Computed values

Compound & Symmetry & System & measured & Theory & Volume [Å³/atom] \\
\hline
Cu$_2$Ti$_3$ & #139 & - & - & mBEEF & 14.6 \\
PtNiF$_6$ & #148 & -1.5% biaxial strain in the (10-10) plane & unstrained PtNiF6 (R-3): volume 12.00 Å³/atom (diffraction) & DFT-HSE06 & 12.3 \\
GaAl$_2$CuLa & #107 & +3% biaxial strain in the (001) plane & - & DFT-HSE06 & 20.1 \\
rhombohedral Bi2Se3 & R-3m & -1.5% uniaxial strain along [0001] & unstrained Bi2Se3 (R-3m): volume 28.38 Å³/atom (diffraction) & GFN1-xTB (tight binding) & 25.5 \\
GaNaFr$_2$Cl$_3$F$_3$ & #42 & - & - & optB88-vdW & 24.0 \\
SnAlPt$_5$ & #123 & - & - & DFT-HSE06 & 16.6 \\
Sn$_2$YCd & #123 & - & - & DFT-PBEsol & 23.9 \\
AgCuAl2Se4 & I-42m & - & - & r2SCAN+D3(BJ)-ATM & 22.8 \\
Al$_2$GaP$_3$ & #156 & - & - & DFT-PBEsol & 20.3 \\
SrMg2Al2 & I4/mmm & - & - & DFT-HSE06 & 25.7 \\
AgRb$_2$Cs$_3$Sb$_2$ & #166 & - & - & rev-vdW-DF2 & 44.2 \\
HgHf$_2$I$_2$Br$_2$ & #12 & - & - & DFT-PBEsol & 30.7 \\